First-principles data

Compound; Symmetry; Case; Theory; Remark; Result; measured
TiNbWAl (110) surface; No. 216; thickness t = 6.7 Å; PBEsol; -; surface energy 2.36 J/m2; -
TaVGe; No. 62; Zr_{V} center, 25% Zr substitution; PBEsol; -; density of states within about 0.4 eV of the Fermi level 0.429 states/eV per atom; -
SrPt₂In₃ (110) surface; No. 63; thickness t = 20.2 Å; SG4; -; work function 2.31 eV; -
YNi₂Ga; No. 194; -; LDA; -; density of states within about 0.2 eV of the Fermi level 0.565 states/eV per atom; -
Mg₃Cd₂HgS₆; No. 8; neutral V_{Mg} center (site 2 of 3), cell size N_atoms = 36; DD-RSH-CAM; doubtful: the k-mesh, or the interpolation on it, may be too coarse; "calculated widest gap near the Fermi level 2.145 eV; calculated gap between filled and empty levels 0.106 eV"; -
Sr₂GeS₄; No. 11; Pb_{Sr} center (site 2 of 2), substitution level 1/8; HSE06; -; "calculated widest gap near the Fermi level 3.045 eV; calculated gap between filled and empty levels 3.045 eV"; -
Ga₆AlP₅As₂; No. 8; neutral V_{P} center (site 5 of 5), cell size N_atoms = 42; HSE12; -; "calculated widest gap near the Fermi level 0.794 eV; calculated gap between filled and empty levels 0.628 eV; net spin moment of the cell 1 μB; largest spin moment on one atom 0.175 μB"; -
CoPd2Ni4; R3m; -; SevenNet-l3i5 (machine-learned potential); -; energy of formation 0.08 eV/atom; -
monoclinic ZrO₂ (110) surface; -; thickness t = 10.9 Å; HSE06; -; calculated smallest direct gap 5.303 eV; bulk ZrO2 (monoclinic, P21/c): smallest direct gap = 5.3 eV (electron energy loss spectroscopy)
AlVO₄; No. 216; P_{O} center, substitution level 1/16; MS0; doubtful; calculated widest gap near the Fermi level 1.780 eV; -
B2NP; Pmc21; (110) surface, 10.0 Å film; WC; -; ionization energy 5.17 eV; -
Ba₃TcO₆ (010) surface; No. 12; thickness t = 9.0 Å; r2SCAN; -; calculated band gap 0.00 eV; -
Y₅Rh₂O₁₂; No. 12; -; HSE06; doubtful; calculated band gap 0.47 eV; -
In₄N₃As; No. 156; neutral V_{N} center (site 2 of 3), cell size N_atoms = 32; r2SCAN; -; calculated gap between filled and empty levels 0.000 eV; -
Mn2CoAl; F-43m; W substituting for Co, 25% W; HSE06; doubtful; "calculated gap between filled and empty levels 0.000 eV; net spin moment of the cell 31 μB; largest spin moment on one atom 3.822 μB"; -
FeTi2O5; Cmcm; (001) surface, 15.0 Å film; PET-OMat-S (machine-learned potential); -; surface energy 0.97 J/m2; -
RhPt₂Cu₈; No. 12; neutral Rh_{Cu} center (site 4 of 4), cell size N_atoms = 33; PBEsol; -; density of states within about 0.4 eV of the Fermi level 0.680 states/eV per atom; -
Zn₄SSe₃ (112̄0) surface; No. 156; thickness t = 3.9 Å; r2SCAN; -; calculated band gap 3.34 eV; -
HfTiS₂Se₂; No. 10; -; HSE06+D3(BJ); -; volume 20.8 Å³/atom; -
Ga3As2Sb; P31m; (10-10) surface, 12.3 Å film; HSE06; -; ionization energy 5.16 eV; -
ScZrRuCo; No. 99; -; HSE06; -; calculated band gap 0.00 eV; -
Ca₆Pd₂Ge (101̄0) surface; No. 189; thickness t = 13.4 Å; r2SCAN; -; surface energy 0.58 J/m2; -
Cu₃In; No. 139; -; PET-OMat-S (machine-learned potential); -; energy of formation 0.03 eV/atom; -
MgMn₂SnO₆; No. 146; -; r2SCAN+rVV10; -; largest spin moment on one atom 4.057 μB; -
Ru₂AlSi (110) surface; No. 123; thickness t = 6.2 Å; PBEsol+DMFT; -; "largest lasting moment of a d shell in the paramagnet 0.109 μB; largest instantaneous moment of a d shell 1.441 μB; mass enhancement of the quasiparticles 1.157"; -
K₂CdSnS₄ (100) surface; No. 5; thickness t = 14.2 Å; r2SCAN; -; surface energy 0.26 J/m2; -
AuAl; No. 62; Fe_{Au} center, 25% Fe substitution; PBEsol; -; "density of states within about 0.4 eV of the Fermi level 0.415 states/eV per atom; spin polarisation near the Fermi level -37.43 %; net spin moment of the cell 1.358 μB; largest spin moment on one atom 1.546 μB"; -
Mo₄Rh₈CoNi₃; No. 8; -; r2SCAN; -; "density 11.23 g/cm³; mean distance to the nearest neighbour 2.614 Å; lattice constant a 10.71 Å; lattice constant b 8.540 Å; lattice constant c 5.383 Å; β of the conventional cell 120.1 °"; -
ZrSe₂; No. 129; As_{Se} center (8-fold site), substitution level 1/16; N12; doubtful: it relaxed to a cell whose proportions differ from the given one's by over 8%; calculated gap between filled and empty levels 0.000 eV; -
RbNbCl₆ (112̄0) surface; No. 166; thickness t = 9.6 Å; r2SCAN+rVV10; -; ionization energy 7.65 eV; -
BaCa2Ti2H14; I4/mmm; neutral H vacancy (2-fold site), 38-atom cell; DD-PBE0; -; "calculated widest gap near the Fermi level 1.825 eV; calculated gap between filled and empty levels 1.825 eV; net spin moment of the cell 1 μB; largest spin moment on one atom 0.507 μB"; -
Pt6NiZn2; Fmmm; -; PBEsol; -; energy of formation -0.28 eV/atom; -